First-principles data

Task: estimate the r2SCAN+rVV10 result for hexagonal Y2Co2I (space group P63/mmc).
Answer: average volume per atom 23.3 Å³ per atom

Task: estimate the a learned potential, harmonic, on a structure that the potential relaxed and DFT didn't result for Cd(IO3)2 (space group P21).
Answer: wavenumber of the lowest-lying q = 0 optical phonon computed with an ML potential (negative for an unstable mode) 57 cm^-1, MLIP highest zone-center phonon frequency without the non-analytical correction 855 cm^-1, lowest cell-doubling zone-boundary phonon frequency (MLIP, imaginary modes shown as negative) 34 cm^-1, imaginary soft-mode frequency from an ML potential (most negative value, 0 if none) 0 cm^-1, MLIP maximum phonon frequency 872 cm^-1 and average phonon frequency from a machine-learning interatomic potential 338 cm^-1
In the lab, Cd(IO3)2 (P212121) shows a highest zone-centre phonon of 813 cm⁻¹ (powder, 35 K, infrared absorbance).

Q: What does r²SCAN give for L21 HoAg2In?
A: The D_calc is 9.95 g/cm^3, the decomposition energy (negative if stable) is -33 meV atom⁻¹ and the DOS at the Fermi level is 0.33 per eV per atom.

Task: estimate the r2SCAN+rVV10 result for tetragonal BaAu2GeSe4 (space group P-421c).
Answer: electron effective mass m* 0.46 m_0

Q: What does r2SCAN+rVV10 give for tetragonal Rb2KZn2F7 (space group I4/mmm)?
A: The static dielectric constant is 6.7.

Task: estimate the r²SCAN result for tetragonal Ni2Cu2Al (space group I4/mmm).
Answer: net spin moment 0.00 μB/atom

Task: estimate the Boltzmann equation in PET-MAD, on a structure that the potential relaxed and DFT didn't result for cuprite (cuprous oxide) (temperature: 300).
Answer: Tr(κL)/3 at room temperature (BTE, ML interatomic potential) 4.26 W/m·K, highest principal lattice thermal conductivity at room temperature from the Peierls–Boltzmann equation with a machine-learned force field 4.26 W/m·K, Boltzmann-transport lattice thermal conductivity κl along the poorest-conducting direction at room temperature from a machine-learned force field 4.26 W/m·K, max/min LTC anisotropy at room temperature (MLIP-BTE) 1.00, κL,avg (300 K, isotopically pure, BTE, MLIP) 4.32 W/m·K and average phonon linewidth as a percentage of frequency at room temperature from a BTE calculation with a machine learning potential (MLP) 4.2 %
As measured, it has a thermal conductivity of 5.58 W/(m K) (cuprite, 299 K).

Q: What does r²SCAN give for WC-type zirconium monotelluride?
A: The calculated band-gap energy is 0.00 eV.

Q: What does r²SCAN give for hexagonal LiCaCuZn3 (space group P-6m2)?
A: The root-mean-square Fermi speed ⟨v_F²⟩^(1/2) is 6.22 10⁵ m/s.

Q: What does r²SCAN give for hexagonal ErInO3?
A: The average volume per atom is 13.7 Å³ per atom.

Task: estimate the r2SCAN+D4 result for hexagonal GST (space group P-3m1).
Answer: D_calc 6.17 g/cm^3, decomposition energy (negative if stable) 29 meV atom⁻¹ and DOS at the Fermi level 0.05 per eV per atom
As measured, Ge2Sb2Te5 (P-3m1) has a density of 6.35 g/cm³ (trigonal, single crystal, X-ray density).

Task: estimate the HSE result for Cs2LiF3 (space group Cmcm).
Answer: calculated band-gap energy 7.73 eV

Q: What does r2SCAN+rVV10 give for B2S2O9 (space group C2)?
A: The D_calc is 2.81 g/cm^3, the decomposition energy (negative if stable) is -56 meV atom⁻¹ and the crystal binding energy relative to isolated atoms is 5.20 eV atom⁻¹.

Task: estimate the r²SCAN result for trigonal SrMgSbH (space group P3m1) (temperature: 600, doping: 20).
Answer: n-type conductivity mass at 600 K and a doping level of 10²⁰ cm⁻³ 0.34 m_0, Nv*K* for electrons (n = 10²⁰ cm⁻³, T = 600 K) 7.1, maximum n-type power factor along the best axis at 600 K (τ = 10 fs) 72.1 μW/(cm K²), inertial (conductivity) effective mass at 600 K with 10²⁰ holes/cm³ 0.68 m_0, p-type Fermi surface complexity factor Nv*K* at 10²⁰ cm⁻³ and 600 K 1.3 and doping-optimized p-type power factor along the most favorable axis at 600 K for a 10 fs scattering time 23.4 μW/(cm K²)

Q: What does r²SCAN give for tetragonal Ta4NiSi (space group P4/mcc)?
A: The net spin moment is 0.00 μB/atom.

Task: estimate the HSE result for cubic TbRu2Sb (space group Fm-3m) (remark: 4f levels left out).
Answer: calculated band-gap energy 0.22 eV

Task: estimate the GGA-PBEsol result for tetragonal ZrCuSiAs (space group P4/nmm).
Answer: maximum-to-minimum directional resistivity ratio 2.84, intrinsic (phonon-limited) resistivity along the easy transport direction at room temperature 14.08 uOhm cm and resistivity of a square wire of width 8 nm at room temperature 49.8 uOhm cm

Q: What does r2SCAN+D4 give for Li3Ge4Cl11 (space group C2) (gap: HSE06, wavelength: 589, thickness: 500)?
A: The calculated Kane energy at the minimum direct band gap is 1.90 eV.

Q: What does Boltzmann equation in PET-MAD, on a structure that the potential relaxed and DFT didn't give for IrTeI (space group C2/m) (temperature: 300)?
A: The Tr(κL)/3 at room temperature (BTE, ML interatomic potential) is 9.06 W/m·K, the κL,avg (300 K, isotopically pure, BTE, MLIP) is 9.11 W/m·K, the average phonon linewidth as a percentage of frequency at room temperature from a BTE calculation with a machine learning potential (MLP) is 0.7 %, the relative coherence contribution to the lattice thermal conductivity at room temperature (BTE, machine-learned potential) is 0.0 %, the MLIP-BTE ratio of four-phonon to total scattering for heat-conducting modes at room temperature is 5 % and the mean free path above which phonons carry half of the heat at room temperature (Boltzmann transport, machine-learned potential) is 50.5 nm.

Task: estimate the r2SCAN+rVV10 result for NaMnSb (space group P4/nmm).
Answer: highest hole effective mass in any crystal direction 4.72 m_0, vertical energy spacing from the valence band edge to the next band below 0.00 eV, closest approach in energy of the next band to the lowest conduction band in the vicinity of the CBM 0.00 eV and minimum splitting between the top two valence bands near the VBM 0.00 eV

Q: What does isotropic Eliashberg theory in r2SCAN give for rock-salt LaO (space group Fm-3m)?
A: The superconducting critical temperature Tc (isotropic Migdal–Eliashberg, r2SCAN) is 12.5 K.

Task: estimate the HSE result for monoclinic RbNa2B3O6 (space group Cc).
Answer: calculated band-gap energy 5.73 eV

Q: What does r²SCAN give for orthorhombic BiCd2VO6 (space group Cmc21) (remark: without LO-TO splitting)?
A: The highest-frequency Γ mode without LO–TO splitting is 870 cm^-1.

Q: What does r²SCAN give for Ca3Be3W2O12 (space group Ia-3d) (remark: without LO-TO splitting)?
A: The highest-frequency Γ mode without LO–TO splitting is 893 cm^-1.